DFT results

Zn3Mg2STe4 (R3m), on the lattice of Cd3Mg2STe4 | r²SCAN | calculated smallest valence-to-conduction band gap at the same k-point 0.743 eV
Al5As4Sb (I-4m2), +0.5% uniaxial strain along [001] | DD-RSH-CAM | calculated smallest valence-to-conduction band gap at the same k-point 1.918 eV
Cu1 I2 Rb3 (Immm), +1% biaxial strain in the (001) plane | SG4 | calculated smallest valence-to-conduction band gap at the same k-point 2.364 eV
MgCd4O5 (I-4), -2.25% uniaxial strain along [001], other dimensions held | HSE06 | calculated smallest valence-to-conduction band gap at the same k-point 1.662 eV | energy difference ΔE with respect to the unstrained lattice 3.096 meV/atom | applied uniaxial stress (σ > 0 for tension) -2.898 GPa
ordered In$_{0.5}$Al$_{0.5}$P (R3m), +3% biaxial strain in the (11-20) plane, other dimensions held | HSE06 | calculated smallest valence-to-conduction band gap at the same k-point 1.732 eV [measured: In0.5Al0.5P (alloy, F-43m): smallest direct gap 2.61 eV (film, 6e+17 carriers per cm³, p-type cladding layer in laser structure, photoreflectance)]
GaAlPAs (R3m), on the lattice of InAlPAs | MS2 | calculated smallest valence-to-conduction band gap at the same k-point 1.125 eV
1T-HfS$_{2}$ (P-3m1) | r2SCANh | calculated smallest valence-to-conduction band gap at the same k-point 2.820 eV
chalcostibite CuSbS$_{2}$, +1.2% uniaxial strain along [100] | TPSSh | calculated smallest valence-to-conduction band gap at the same k-point 1.500 eV [measured: unstrained CuSbS2 (Pnma): smallest direct gap 1.45 eV (powder, diffuse reflectance)]
O6 Ti2 Zr1 (Cm), at 10 GPa | r2SCAN+D3(BJ) | calculated smallest valence-to-conduction band gap at the same k-point 3.520 eV
Al1 In1 N4 Sc2 (P2/m) | SG4 | calculated smallest valence-to-conduction band gap at the same k-point 1.418 eV
Br6 Li1 Rb2 Y1 (Fm-3m), on the lattice of Rb2LiYCl6 | DD-RSH-CAM | calculated smallest valence-to-conduction band gap at the same k-point 6.448 eV
Al1 Se3 Te1 Tl1 Zn1 (P1) | HSE06 | calculated smallest valence-to-conduction band gap at the same k-point 1.416 eV
Al1 O4 V1 (F-43m), at 4.5 GPa | SCAN+rVV10 | calculated smallest valence-to-conduction band gap at the same k-point 4.070 eV
Be1 Hg2 S1 Te2 (P3m1) | r2SCAN0 | calculated smallest valence-to-conduction band gap at the same k-point 1.229 eV
As1 Cs2 F6 Rb1 (Fm-3m) | DD-RSH-CAM | calculated smallest valence-to-conduction band gap at the same k-point 8.533 eV
Fr2 I6 K1 Sc1 (Fm-3m), on the lattice of Fr2KYI6 | HISS | calculated smallest valence-to-conduction band gap at the same k-point 4.033 eV